Computed values

At the r²SCAN level, CoCuSn4 (space group R-3m) shows a theoretical band gap of 0.00 eV.
According to HSE, a (100) film of Rh4NiZn (about 13 Å thick (on the ordered crystal's own axes), with Co for the outermost Ni) has a theoretical band gap of 0.00 eV.
According to SCAN, the (001) face of AgSbS$_{2}$ (silver antimony sulfide) (space group P2/c) (16.2 Å thick) has a theoretical band gap of 1.03 eV. Experimentally, bulk AgSbS2 (miargyrite, monoclinic, Cc) has a band gap of 1.72 eV (powder, diffuse reflectance spectroscopy).
According to HISS, CrMn$_{2}$Si (space group Fm$\bar{3}$m) (remark: doubtful) has a theoretical band gap of 0.43 eV.
At the HSE level, a film, in (10$\bar{1}$0) orientation, of Pd$_{6}$Sn$_{2}$Si (~12 Å thick, indexed on the ordered crystal's axes, outermost Pd replaced by Pt) shows a theoretical band gap of 0.00 eV.
At the r²SCAN level, the ScRhPtIn (100) surface (space group I$\bar{4}$m2) (6.4 Å thick) shows a theoretical band gap of 0.00 eV.
According to HSEsol, a (11-20) film of Sc2InS (about 9 Å thick (on the ordered crystal's own axes), with Se for the outermost S) has a theoretical band gap of 0.00 eV.
According to TASK, LaTiNi$_{2}$Ge$_{2}$ (space group P$\bar{3}$m1) has a theoretical band gap of 0.00 eV.
According to HSE, a film, in (110) orientation, of MoRu$_{3}$Si$_{2}$ (~8 Å thick, indexed on the ordered crystal's axes, outermost Ru replaced by Pt) has a theoretical band gap of 0.00 eV.
According to HSE, RbBe$_{4}$P$_{3}$ (space group C2/m) has a theoretical band gap of 1.20 eV.
At the HSEsol level, ScSi$_{2}$TaO$_{8}$ (space group I$\bar{4}$m2) shows a theoretical band gap of 5.28 eV.
At the GGA-PBEsol level, the (010) surface of HfPt3Pd4 (space group Immm) (6.0 Å film) shows a theoretical band gap of 0.00 eV.
At the HSE level, Au$_{3}$Ag$_{2}$ (space group P4/m) shows a theoretical band gap of 0.00 eV.
According to r²SCAN, CuHg$_{2}$AlSe$_{4}$ (space group I$\bar{4}$) (remark: doubtful: the gap is so narrow that the bands may be crossed or inverted) has a theoretical band gap of 0.14 eV.
At the HSE level, MnC₂O₆ (space group R3̄, rhombohedral) shows a theoretical band gap of 3.31 eV.
According to N12-SX, the CsBeBr$_{3}$ (010) surface (space group Cmc2$_{1}$) (21.4 Å thick) (remark: doubtful: the cells may differ in a second way, such as a distortion that only some of them made, so their differences needn't come from the stated change) has a theoretical band gap of 5.69 eV.
According to HISS, the Ta$_{4}$CoSi (101) surface (space group P4/mcc) (3.9 Å thick) has a theoretical band gap of 0.00 eV.
At the HSE12s level, the (001) surface of Ag4SiO4 (space group P42/n) (4.6 Å film) shows a theoretical band gap of 1.72 eV.
According to PBEsol+DMFT, Fe$_{2}$CoRu$_{5}$Ga$_{8}$ (space group I4/mmm) has a theoretical band gap of 0.00 eV.
At the r²SCAN level, the TiTcCoSn (110) surface (space group F$\bar{4}$3m) (4.3 Å thick) (remark: doubtful) shows a theoretical band gap of 0.00 eV.
At the DFT-LDA level, Ir2ZnAl (space group Fm-3m) shows a theoretical band gap of 0.00 eV.
According to GGA-PBEsol, the SrPdSb (100) surface (space group I4$_{1}$md) (11.2 Å thick) has a theoretical band gap of 0.00 eV.
At the HSE level, the CaIrFeGe$_{2}$ (100) surface (space group I$\bar{4}$m2) (8.1 Å thick) shows a theoretical band gap of 0.00 eV.
At the GGA-PBEsol level, CsRbH$_{2}$Br$_{2}$Cl$_{2}$ (space group C2) shows a theoretical band gap of 4.50 eV.